Q: What does AM05 give for Zn substituting for Al in Ti2NbRu4Al (R-3m) (1 in 4)?
A: The average DOS within approximately ±0.4 eV of the Fermi level is 0.257 states/eV per atom.

Task: estimate the HSE06@PBE result for the (10-10) surface plane of trigonal AlGa<sub>5</sub>N<sub>6</sub> (P31m) (t<sub>film</sub> = 14.4 Å).
Answer: electron affinity (EA) 3.59 eV

Q: What does GGA-PBEsol give for the (111) surface plane of beta-Co (t<sub>film</sub> = 8.0 Å)?
A: The net magnetic moment μ is 1.69 μ_B/atom.

Q: What does revPBE give for a neutral boron interstitial (B<sub>i</sub>) in trigonal Ti<sub>3</sub>O (P-31c) (48-atom supercell, Ti-rich conditions) (remark: doubtful: it includes the strain energy of another functional's geometry)?
A: The E<sub>f</sub> is -0.43 eV.

Task: estimate the PBE+D3(BJ) result for monoclinic MoSeTe (Cm).
Answer: directional harmonic mean hole mass ⟨1/m<sub>h</sub>*⟩⁻¹ 1.456 m₀

Task: estimate the HSE06 hybrid DFT result for the (100) surface plane of orthorhombic GeSi<sub>5</sub> (Imm2) (7.8 Å film with H-terminated surfaces) (remark: doubtful: the k-mesh, or the interpolation on it, may be too coarse).
Answer: VBM depth below vacuum 5.17 eV

Q: What does r2SCAN meta-GGA give for gamma-TaNO (remark: doubtful: it includes the strain energy of another functional's geometry)?
A: The ΔE<sub>f</sub> is -2.16 eV per atom.

Task: estimate the r2SCAN meta-GGA result for orthorhombic CoNiB (Ima2).
Answer: calculated band gap 0.00 eV

Task: estimate the DFT-LDA result for the (100) surface of PtNiAl2 (I4/mmm) (4.1 Å film).
Answer: average DOS within approximately ±0.2 eV of the Fermi level 0.543 states/eV per atom

Task: estimate the DFT-LDA result for a neutral yttrium-site vacancy (V<sub>Y</sub>) in hexagonal YGa<sub>2</sub> (P6/mmm) (supercell of 24 atoms).
Answer: average DOS within approximately ±0.4 eV of the Fermi level 0.485 states/eV per atom

Task: estimate the GGA-PBEsol result for rhombohedral AlF<sub>3</sub> (R-3m) (remark: doubtful).
Answer: C<sub>11</sub> 232.9 GPa, C<sub>12</sub> 69.04 GPa and C<sub>44</sub> 109.4 GPa

Q: What does GGA-PBEsol give for cubic KGa<sub>3</sub> (Fm-3m)?
A: The crystal density is 4.813 g/cm³, the mean nearest-neighbor separation is 3.030 angstrom, the unit-cell edge length a is 6.997 angstrom and the average bond length from Ga to its 8 closest atoms is 3.030 angstrom.

Q: What does PBE+D3 give for a sheet of BiSbI6 (R3) (1 layer)?
A: The calculated smallest direct gap is 2.464 eV.

Task: estimate the DFT-LDA result for tetragonal LaY<sub>7</sub>O<sub>8</sub>H<sub>8</sub> (P4mm).
Answer: directional harmonic mean hole mass ⟨1/m<sub>h</sub>*⟩⁻¹ 0.609 m₀

Q: What does GGA-PBEsol give for a neutral hafnium antisite on the indium site (Hf<sub>In</sub>) in Hf<sub>2</sub>InC MAX phase (32-atom host supercell, chemical potentials taken from the elemental phases)?
A: The E<sub>f</sub> is 1.61 eV.

Q: What does GGA-PBE give for a zinc dopant on a gallium site (Zn<sub>Ga</sub>) (site 2 of 3) in rhombohedral InGa<sub>3</sub>O<sub>6</sub> (R3) (with 16.7% zinc)?
A: The total spin magnetic moment of the cell is 1 Bohr magnetons and the largest on-site spin moment is 0.102 Bohr magnetons.

Q: What does PBE0@PBE give for the (010) surface of GaAl4Sb5 (Imm2) (10.9 Å film)?
A: The calculated smallest direct gap is 2.423 eV.
Measurements on Al0.8Ga0.2Sb (alloy, F-43m) find a band gap of 1.49 eV (300 K, cast ingot, p-type 8.6e17 to 2.8e18 cm-3, optical).

Q: What does HSE06@PBE give for SiCO4 (P1)?
A: The calculated largest spacing between adjacent energy levels near the Fermi level is 8.347 eV and the calculated E<sub>gap</sub> (HOMO-LUMO) is 8.347 eV.

Q: What does GGA-PBEsol give for cubic MgCdAl<sub>4</sub>O<sub>8</sub> (F-43m)?
A: The ΔE<sub>f</sub> is -2.80 eV per atom.

Task: estimate the HSE06 hybrid DFT result for r-BN (R3m).
Answer: calculated band gap 5.40 eV
In the lab, BN (R3m) shows an optical gap of 5.95 eV (3-layer polytype, 8 K, micro-photoluminescence).

Q: What does DFT-LDA give for BaSrZr2O6 (I-42m)?
A: The calculated band gap is 3.38 eV.

Q: What does PBE0@PBE give for the (11-20) surface plane of trigonal GaAl<sub>3</sub>N<sub>4</sub> (P3m1) (t<sub>film</sub> = 4.7 Å)?
A: The electron affinity (EA) is 2.88 eV.

Q: What does DFT-LDA give for a two-dimensional crystal of orthorhombic GeSe (2-layer)?
A: The electron affinity (EA) is 3.82 eV.
In the lab, GeSe (Pnma) shows an electron affinity of 4.27 eV (ionisation energy less the band gap).

Q: What does PBE+D3 give for the (001) surface plane of argutite (GeO<sub>2</sub>) (t<sub>film</sub> = 7.3 Å)?
A: The VBM depth below vacuum is 7.07 eV.

Task: estimate the GGA-PBEsol result for a neutral In-on-Sb antisite (site 2 of 5) in In3Al3AsSb5 (Pm) (24-atom cell).
Answer: average displacement of first-nearest-neighbor atoms away from the defect site -0.018 angstrom and largest host-atom relaxation distance 0.118 angstrom

Task: estimate the DFT-LDA result for the (11-20) surface plane of hexagonal NbVN<sub>2</sub> (P-6m2) (t<sub>film</sub> = 8.6 Å).
Answer: workfunction 4.25 eV

Q: What does GGA-PBEsol give for monoclinic In<sub>2</sub>BSbAs<sub>2</sub> (Cm)?
A: The unit-cell edge length a is 7.190 angstrom, the unit-cell edge length b is 12.10 angstrom and the unit-cell edge length c is 4.051 angstrom.

Q: What does GGA-PBE give for trigonal Sn<sub>2</sub>CSi (P3m1)?
A: The average DOS within approximately ±0.2 eV of the Fermi level is 0.160 states/eV per atom and the average Fermi velocity is 3.461 10⁵ m/s.

Q: What does GGA-PBE give for a (110) film of SrF2 (about 8 Å thick)?
A: The VBM depth below vacuum is 6.56 eV.

Task: estimate the PBE0@PBE result for a carbon dopant on a nitrogen site (C<sub>N</sub>) (site 1 of 2) in β-Si<sub>3</sub>N<sub>4</sub> (1-in-16 replacement).
Answer: calculated largest spacing between adjacent energy levels near the Fermi level 2.464 eV, calculated E<sub>gap</sub> (HOMO-LUMO) 2.381 eV, total spin magnetic moment of the cell 1 Bohr magnetons and largest on-site spin moment 0.227 Bohr magnetons
Experimentally, undoped Si3N4 (amorphous) has a band gap of 5.0 eV (stoichiometric).

Task: estimate the PET-OMat-S (machine-learned potential) result for monoclinic ZrO<sub>2</sub> (P2<sub>1</sub>/c).
Answer: cell volume per atom 12.0 Å3/atom
In experiments on ZrO2 (P21/c), the volume is 11.88 Å³/atom (diffraction).

Q: What does r2SCAN meta-GGA give for the (110) surface plane of CsCl-type YCu (t<sub>film</sub> = 9.8 Å) (remark: doubtful: it includes the strain energy of another functional's geometry)?
A: The E<sub>surf</sub> is 1.16 J/m^2.